r²SCAN+U run on SrCa7Mn5Ti3O23 (#1) finished: plasma frequency = 1.48 eV, rms Fermi velocity = 4.69 ×10⁵ m/s, resistivity times mean free path = 109 ×10⁻¹⁶ Ω m², lowest plasma frequency = 1.24 eV, highest plasma frequency = 1.68 eV, resistivity times mean free path along best axis = 90.0 ×10⁻¹⁶ Ω m²
HSE run on Rb2NaIn3Br6 (#12) finished: theoretical band gap = 3.23 eV
r²SCAN run on Zr4NS5 (#12) finished: states at the Fermi level per eV per atom of its element (Zr 4d) = 0.48, states at the Fermi level per eV per atom of its element (N 2p) = 0.032, states at the Fermi level per eV per atom of its element (S 3p) = 0.10
r²SCAN run on Zr3ON (R-3) finished: electrons per atom (filled shells, Zr 4d) = 2.7, band centre from the Fermi level (filled shells, Zr 4d) = -2.50 eV, electrons per atom (filled shells, O 2p) = 4.9, band centre from the Fermi level (filled shells, O 2p) = -6.93 eV, electrons per atom (filled shells, N 2p) = 4.1, band centre from the Fermi level (filled shells, N 2p) = -4.93 eV
r²SCAN+rVV10 run on NaSmSe2 (#166) finished: distance to the next valence band = 0.00 eV
r²SCAN run on Pd3PtAu12 (#123) finished: energy of formation = -0.06 eV per atom
r²SCAN run on Lu3Co (Pnma) finished: states at the Fermi level = 0.94 per eV per atom
r²SCAN+rVV10 run on Sn6P2TeSe3 (#12) finished: colour CIELAB (L*) = 87, colour CIELAB (a*) = -2, colour CIELAB (b*) = 2, colour CIELAB (C*) = 3
r²SCAN run on PtHg4 (#229) finished: shear modulus = 35.3 GPa, Young's modulus = 91.8 GPa, Poisson ratio = 0.30, density = 13.4 g/cm³, hydrostatic bulk modulus = 76.4 GPa, universal anisotropy index = 1.2
r²SCAN run on stishovite (SiO2) (P42/mnm) finished: bulk modulus = 310 GPa [expt.: bulk modulus = 313 GPa (rutile type, single crystal, single-crystal XRD compression)]
r²SCAN+rVV10 run on SnGeTe2 (R-3m) finished: bulk modulus = 50 GPa
r²SCAN+rVV10 run on Tl2ErYS4 (#10) finished: hole mass (normal to the ab plane) = 0.20 m_e, hole mass (along a) = 0.62 m_e, hole mass (along b) = 0.62 m_e